[DFT-LDA] trigonal ReFeNi (P3m1) (remark: not the ground state): density of states within about 0.2 eV of the Fermi level = 1.188 states/eV per atom, mean Fermi velocity = 3.082 10⁵ m/s, largest spin moment on one atom = 0.000 μB
[DFT (PBEsol)] hexagonal Zr4InSiC2 (P-6m2): volume = 17 Å³/atom
[DFT (PBEsol)] trigonal Ti3C2 (P-3m1): lowest optical phonon at the zone centre (negative if imaginary) = 176.0 cm⁻¹
[DFT (r2SCAN)] Ti4Pt4SiGe3 (P-43m): transverse speed of sound in a polycrystal = 2.680 km/s, elastic Debye temperature = 345.0 K
[hybrid DFT (HSE06)] hexagonal SiS2 (P6_322): calculated smallest direct gap = 2.758 eV
[r²SCANh] hexagonal CdMgO2 (P6_3/mmc): calculated smallest direct gap = 0.537 eV
[DFT (r2SCAN)] rhombohedral NiCN2 (R-3m), -3% biaxial strain in the (0001) plane: net moment = 0.0 μB/atom
[DFT (PBEsol)] HgTe (F-43m), +2.4% biaxial strain in the (001) plane, other dimensions held: lowest optical phonon at the zone centre (negative if imaginary) = 96.69 cm⁻¹
[HSE06+D3(BJ)] rhombohedral MgAcGeBr (R-3m): volume = 29 Å³/atom
[PBEsol on HSE06 bands + spin-orbit coupling] tetragonal GaAlN2 (P4/nmm), -0.8% biaxial strain in the (001) plane: electron mobility at 300 K (mean over directions) = 482.0 cm²/(V s), electron mobility at 300 K (in the strained plane, on average) = 488.3 cm²/(V s), electron mobility at 300 K (normal to the strained plane) = 469.4 cm²/(V s); vs observed: Al0.5Ga0.5N (alloy, P63mc): electron mobility = 33.6 cm²/(V s) (film, doped, 1.4e+18 carriers per cm³, 295 K, Hall mobility, van der Pauw Hall effect)
[mBJ] 4H-SiC (P63mc), -1% biaxial strain in the (11-20) plane: calculated band gap = 3.1 eV; vs observed: unstrained SiC (4H, P63mc): band gap = 3.1 eV (298 K)
[DFT (PBEsol)] PdCoO2 delafossite, +0.5% uniaxial strain along [0001]: density of states within about 0.2 eV of the Fermi level = 0.168 states/eV per atom, mean Fermi velocity = 5.107 10⁵ m/s, Drude plasma energy (mean over directions) = 3.540 eV, Drude plasma energy (in the basal plane) = 4.327 eV, resistivity times mean free path, ρλ (mean over directions) = 22.55 10⁻¹⁶ Ω m², resistivity times mean free path, ρλ (in the basal plane) = 15.11 10⁻¹⁶ Ω m²; vs observed: PdCoO2 (R-3m): plasma energy = 4.13 eV (in the basal plane, at 295 K, from the optical conductivity, on a single crystal)
[hybrid DFT (HSE06)] monoclinic MgCdHg2Te4 (Pm) (remark: without LO-TO splitting): top optical phonon = 242 cm-1
[DFT (PBEsol)] orthorhombic Ru2Ge (Immm): bulk modulus = 244 GPa
[hybrid DFT (HSE06)] SrMg2Cu2 (I4/mmm): calculated band gap = 0.0 eV
[PET-OMAD-S (machine-learned potential)] cubic Ba3PCl3 (Pm-3m): shear modulus (Hill average) = 17.73 GPa, Young's modulus (Hill average) = 44.56 GPa, elastic constant C11 = 75.91 GPa, elastic constant C12 = 7.88 GPa, elastic constant C44 = 11.10 GPa, Poisson's ratio (Hill average) = 0.257